DFT results

| Crystal | Symmetry | Theory | Result | measured |
|---|---|---|---|---|
| tetragonal K3UO2F5 | I4_1/a | DD-r2SCANH with spin-orbit coupling | difference between the lowest direct and fundamental band gaps (E_dir − Eg) in DD-r2SCANH 0.00 eV | - |
| cubic Ru3SnB (ruthenium tin boride) | Pm-3m | GGA-PBE | net magnetization 0.00 Bohr magnetons per atom | - |
| monoclinic Cr2Ta4O13 (chromium tantalum oxide) | C2/m | GGA-PBE | largest local moment 2.29 μ_B; energy of the lowest non-ferromagnetic order relative to the ferromagnetic state -11.1 meV per magnetic atom | - |
| Cu2CoSnSe4 | I-42m | r²SCAN | average volume per atom 22.6 Å³/atom | volume 22.72 Å³/atom (diffraction) |
| ZrGe | Pnma | GGA-PBE | net magnetization 0.00 Bohr magnetons per atom | - |
| rhombohedral MnSiTe3 | R-3 | r2SCAN+rVV10 | largest local moment 4.16 μ_B; net magnetization 0.33 T; abs(P(EF)) 100 %; energy of the lowest non-ferromagnetic order relative to the ferromagnetic state 51 meV per magnetic atom | - |
| monoclinic CoWF6 (cobalt tungsten fluoride) | C2 | r2SCAN+U | E_form -2.56 eV atom⁻¹ | - |
| tetragonal CsCu4S3 (cesium copper sulfide) | P4/mmm | r²SCAN | density 5.31 g/cm^3; energy above the lowest-energy combination of other phases 14 meV atom⁻¹; E_coh per atom 3.67 eV atom⁻¹; density of states at the Fermi level 0.49 per eV per atom | - |
| beta1-K2ThF6 | - | r²SCAN | incompressibility 50 GPa | - |
| YCuIn | P-62m | GGA-PBE | average volume per atom 21.3 Å³/atom | - |
| hexagonal KLiTe (potassium lithium telluride) | P6_3/mmc | HSE | calculated minimum vertical gap between the valence and conduction bands 3.17 eV | - |
| rhombohedral intermetallic Hf2ZrV3Al3 | R-3m | r²SCAN | largest local moment 1.16 μ_B; net magnetization 0.08 T; abs(P(EF)) 2 %; energy of the lowest non-ferromagnetic order relative to the ferromagnetic state -10 meV per magnetic atom | - |